Simulation summary

At the LDA level, a (11-20)-oriented surface of WC-type MoN (7.1 Å film) shows a workfunction of 4.46 eV. As measured, MoN (phase not stated) has a work function of 5.33 eV (capacitor top electrode material). According to r²SCAN, a (100)-oriented surface of SnNiAg2 (space group P4/nmm) (8.3 Å film) has a workfunction of 4.38 eV. At the r²SCAN level, a (010)-oriented surface of CoTe2 (space group Pnnm) (18.6 Å film) shows a workfunction of 4.81 eV. At the PBE level, a (110)-oriented surface of AlBAs2 (space group C2/m) (7.0 Å film) shows a workfunction of 4.74 eV. According to PBE, the (10-10) surface of delta-Ni2Al3 (space group P-3m1) (10.5 Å film) has a workfunction of 4.60 eV. According to optB86b-vdW, the (100) surface of LaPd2As2 (space group I4/mmm) (8.7 Å film) has a workfunction of 4.12 eV. According to PBEsol, a 2D sheet of Hf2SrBaSe12 (remark: doubtful) has a workfunction of 5.57 eV. At the WC level, a neutral S vacancy in a sheet of TaS2 (36-atom cell) shows a workfunction of 5.73 eV. According to r²SCAN, a (010)-oriented surface of VTiO4 (space group Pmn21) (7.4 Å film) has a workfunction of 5.02 eV. According to r²SCAN, a (100)-oriented surface of Hg2Rb (space group Imma) (5.3 Å film) has a workfunction of 2.55 eV. At the PBE level, a (11-20)-oriented surface of W2Ti (space group P-3m1) (8.9 Å film) shows a workfunction of 4.63 eV. At the PBE level, a (11-20)-oriented surface of RuMo (space group P-6m2) (8.3 Å film) shows a workfunction of 4.15 eV. At the PBEsol level, a (010)-oriented surface of β-WP2 (11.1 Å film) shows a workfunction of 4.94 eV. At the r²SCAN level, a (010) slab of TiSi (about 8 Å thick) shows a workfunction of 3.56 eV. At the PBEsol level, the (001) surface of MnGe (space group P213) (9.5 Å film) shows a workfunction of 4.26 eV. At the rSCAN level, the (0001) surface of 4H-Au (space group P63/mmc) (16.7 Å film) shows a workfunction of 5.31 eV. As measured, Au (fcc, Fm-3m) has a work function of 5.33 eV.